Crystal  Symmetry  System  Method  V/N [A^3/atom]  measured
ZrPd2Ga  P63/mmc, hexagonal  -  r²SCAN  17.1  -
Fe2NiAl  F-43m  -  TPSS  11.5  -
CaCuAuSn2  P2/m, monoclinic  1 + 1 superlattice  HSE  23.1  -
YLuGe2  Pbcm, orthorhombic  2 + 2 superlattice  r²SCAN  21.9  -
TiNb  P-3m1, trigonal  2 + 2 superlattice  PET-MAD-S 1.6 (machine-learned potential)  18.2  -
Ca2AuN  Cmcm, orthorhombic  -  r²SCAN  19.8  volume = 19.89 Å³/atom (diffraction)
MoCo3Ni4  I4/mmm, tetragonal  -  GGA-PBEsol  10.9  -
MoAs2  C2/m, monoclinic  -  r²SCAN  17.0  MoAs2 (C2): volume = 16.77 Å³/atom (diffraction)
Sr2Rh  Fm-3m, cubic  -  PET-OMat-S (machine-learned potential)  33.0  -
La2Co2NiPt  Pmma  1 + 1 superlattice  GGA-PBEsol  19.3  -
Co5Pd  P-6m2, hexagonal  -  SevenNet-l3i5 (machine-learned potential)  11.8  -
Sr2Li2BiSbTe6  P-1, triclinic  2 + 2 superlattice  PET-OMAD-S (machine-learned potential)  31.5  -